Within DFT-PBE, Sr2PdO3 (Immm) (+1.5% biaxial strain in the (100) plane, other dimensions held) is found to have a mean NN distance of 2.223 Å, a shortest O nearest-neighbour distance of 2.047 Å and a maximum first-shell bond length around oxygen of 2.082 Å.
AgZn2GaO4 (silver zinc gallium oxide) (P2/m, no. 10) (at p = 4 GPa) was studied in PBE+D3, where its electron band mass equals 0.35 m_0.
When unstrained TiO2 (anatase, I41/amd) is measured, the highest zone-centre phonon is 639 cm⁻¹ (powder, Raman). anatase TiO2 (I41/amd) (-3% biaxial strain in the (100) plane) was studied in optB86b-vdW (remark: without LO-TO splitting), where its maximum zone-center phonon frequency (no LO-TO splitting) equals 687 cm^-1.
PbGeBiAs (R3m, no. 160) was studied in DFT (LDA), where its DOS near E_F (about ±0.2 eV) equals 0.322 states/eV per atom and its mean magnitude of the group velocity on the Fermi surface equals 10.60 10⁵ m/s.
Within PET-MAD-S 1.6 (machine-learned potential), LaCu2Si2 (I4/mmm) is found to have a frequency of the lowest Γ-point optical mode (negative values denote imaginary frequencies) of 81.34 cm^-1.
ordered Ga0.5Al0.5P (P-4m2, no. 115) ((001) in-plane biaxial strain of +2%) was studied in PET-OMAD-S (machine-learned potential), where its strain energy per atom equals 5.850 meV atom⁻¹ and its average in-plane normal stress (+ tensile, − compressive) equals 2.275 GPa.
In the lab, unstrained SiO2 (P6222) shows a volume of 13.23 Å³/atom (diffraction). high quartz (SiO2) ([0001] axis strained uniaxially by +1%) was studied in Tersoff (force field), where its volume equals 14.3 Å³ per atom.
In the lab, unstrained ZnGeN2 (Pna21) shows a highest zone-centre phonon of 785.9 cm⁻¹ (single crystal, polarized micro-Raman). Within PET-OMAD-S (machine-learned potential), ZnGeN2 (P3m1, no. 156) ([11-20] axis strained uniaxially by +0.8%) (remark: without LO-TO splitting) is found to have a maximum zone-center phonon frequency (no LO-TO splitting) of 758 cm^-1.
When MgY (Pm-3m) is measured, the shear modulus is 26.8 GPa (Voigt average from measured stiffnesses), the C11 is 53.3 GPa, the C12 is 36.4 GPa and the C44 is 39 GPa. B2 MgY (Pm-3m, no. 221) was studied in MACE-MPA-0 (machine-learned potential), where its Voigt–Reuss–Hill shear modulus equals 28.00 GPa, its Young's modulus (Voigt–Reuss–Hill average) equals 69.06 GPa, its elastic stiffness constant C11 equals 62.91 GPa, its elastic stiffness constant C12 equals 33.29 GPa, its elastic stiffness constant C44 equals 42.83 GPa and its VRH Poisson's ratio equals 0.233.
Within DFT-PBE, Ba2RuSnO6 (barium ruthenium tin oxide) (P4/mmm, no. 123) ([100] axis strained uniaxially by -2%) is found to have a DOS near E_F (about ±0.2 eV) of 0.298 states/eV per atom, a spin polarization around the Fermi energy of -65.63 %, a largest local magnetic moment (spin contribution) of 1.491 μ_B, a strain energy per atom of 3.974 meV atom⁻¹ and a σ_uniaxial (tensile > 0) of -4.543 GPa.
Within DFT-r2SCAN, Rb2Ni2V4O13 (rubidium nickel vanadium oxide) (C2/m, no. 12) is found to have a largest local magnetic moment (spin contribution) of 1.650 μ_B.
Within DFT-PBEsol, ordered Sn0.5Si0.5O2 (P-6m2, no. 187) (remark: doubtful) is found to have a hole effective mass (harmonic mean over directions) of 4.950 m_0.